{"compound": "Ni", "space_group": "Im-3m", "system": "at 4.5 GPa", "method": "WC", "volume [Å³/atom]": 10.3, "experiment": "Ni (Fm-3m) at ambient pressure: volume = 10.94 Å³/atom (diffraction)"}
{"compound": "L21 MnNi2Ge", "method": "PBEsol", "volume [Å³/atom]": 11.7}
{"compound": "rock-salt ZrC", "space_group": "Fm-3m", "method": "MACE-MPA-0 (machine-learned potential)", "volume [Å³/atom]": 13.2, "experiment": "volume = 12.98 Å³/atom (298 K, diffraction)"}
{"compound": "Hg3Sb", "space_group": "Pm-3m, #221", "method": "LDA", "volume [Å³/atom]": 22.8}
{"compound": "CuAu-ordered Al0.5Ga0.5N", "space_group": "P-4m2, #115", "method": "PET-MAD-S 1.6 (machine-learned potential)", "volume [Å³/atom]": 10.9}
{"compound": "Hf2ZrTiO8", "space_group": "Pmm2", "system": "at 15 GPa", "method": "SevenNet-0 (machine-learned potential)", "volume [Å³/atom]": 10.2}
{"compound": "HfZr2V2N5", "space_group": "R-3m, #166", "method": "PET-MAD-S 1.6 (machine-learned potential)", "volume [Å³/atom]": 10.7}
{"compound": "Pt2InP", "space_group": "Pmn21", "system": "+2% uniaxial strain along [001]", "method": "PBEsol", "volume [Å³/atom]": 16.9}
{"compound": "MgLaYO4", "space_group": "I4mm, #107", "method": "r²SCAN", "volume [Å³/atom]": 12.7}
{"compound": "WMo2S6", "space_group": "P3m1, #156", "method": "PBE+D3(BJ)", "volume [Å³/atom]": 17.2}
{"compound": "MgGeN2", "space_group": "P3m1, #156", "method": "PET-OMat-S+D3(BJ) (machine-learned potential)", "volume [Å³/atom]": 12.0}
{"compound": "Tm5Ni2In4", "space_group": "Pbam, #55", "method": "PBE", "volume [Å³/atom]": 22.7}
{"compound": "Cs4PbSnSe6", "space_group": "Cm, #8", "method": "LDA", "volume [Å³/atom]": 37.0}
{"compound": "Co3RuSi8", "space_group": "Cmmm, #65", "system": "at 4 GPa", "method": "GFN1-xTB (tight binding)", "volume [Å³/atom]": 14.0}
{"compound": "W2Sn2S3Se5", "space_group": "P3m1", "method": "PBE+D3(BJ)", "volume [Å³/atom]": 21.1}
{"compound": "GaAl4BN6", "space_group": "Cm", "system": "at 3 GPa", "method": "PET-MAD-S 1.6 (machine-learned potential)", "volume [Å³/atom]": 9.7}
{"compound": "PtPdSi", "space_group": "P-62m", "system": "-0.5% biaxial strain in the (0001) plane", "method": "PBE", "volume [Å³/atom]": 14.7}
{"compound": "Ti6GaPb", "space_group": "P-6m2, #187", "system": "at 2 GPa", "method": "PBE", "volume [Å³/atom]": 17.2}
{"compound": "Si", "space_group": "C2/m, #12", "system": "(001) in-plane biaxial strain of +0.8%", "method": "GFN1-xTB (tight binding)", "volume [Å³/atom]": 23.1, "experiment": "unstrained Si (Fd-3m): volume = 20.02 Å³/atom (300 K, diffraction)"}
{"compound": "ZrS2", "space_group": "P21/c", "method": "PBE", "volume [Å³/atom]": 20.7}
{"compound": "TiPdSi2", "space_group": "Pmn2_1, #31", "method": "MACE-MPA-0 (machine-learned potential)", "volume [Å³/atom]": 14.2}
{"compound": "Sb2Se3", "space_group": "Pnma, #62", "method": "PET-OMat-S+D3(BJ) (machine-learned potential)", "volume [Å³/atom]": 26.4, "experiment": "volume = 27.09 Å³/atom (diffraction)"}
{"compound": "Cs2PbO3", "space_group": "Cmcm, #63", "method": "PBEsol", "volume [Å³/atom]": 22.1}
{"compound": "ordered ZnS0.75Se0.25", "space_group": "P3m1, #156", "system": "-1% uniaxial deformation along [11-20]", "method": "PET-OMat-S (machine-learned potential)", "volume [Å³/atom]": 20.9}
{"compound": "GaAlO3", "space_group": "R-3, #148", "system": "at 4 GPa", "method": "PET-OMAD-S (machine-learned potential)", "volume [Å³/atom]": 9.0}
{"compound": "ZrPtSe4", "space_group": "P2_1/m, #11", "method": "rev-vdW-DF2", "volume [Å³/atom]": 23.6}
{"compound": "Hf4VN5", "space_group": "R-3m, #166", "method": "PBEsol", "volume [Å³/atom]": 10.8}
{"compound": "H2PbFe2As2O10", "space_group": "C2/m, #12", "system": "(100) in-plane biaxial strain of -3%", "method": "PET-OMat-S (machine-learned potential)", "volume [Å³/atom]": 11.6, "experiment": "unstrained H2PbFe2As2O10 (C2/m): volume = 11.50 Å³/atom (diffraction)"}
{"compound": "Mn3Sn", "space_group": "I4/mmm, #139", "system": "(001) in-plane biaxial strain of +3.6%", "method": "CHGNet 0.3.0 (machine-learned potential)", "remark": "doubtful: it relaxed to a cell whose proportions differ from the given one's by over 8%", "volume [Å³/atom]": 15.8, "experiment": "unstrained Mn3Sn (P63/mmc): volume = 15.77 Å³/atom (diffraction)"}
{"compound": "ordered Sc0.5Al0.5N", "space_group": "C2/m, #12", "system": "(010) in-plane biaxial strain of +0.8%", "method": "LDA", "volume [Å³/atom]": 9.7}
{"compound": "Zn5S3Se2", "space_group": "R3m", "method": "Stillinger-Weber (force field)", "volume [Å³/atom]": 21.1}
{"compound": "ordered In0.25Ga0.5Al0.25As", "space_group": "R3m, #160", "method": "PET-MAD-S 1.6 (machine-learned potential)", "volume [Å³/atom]": 24.2}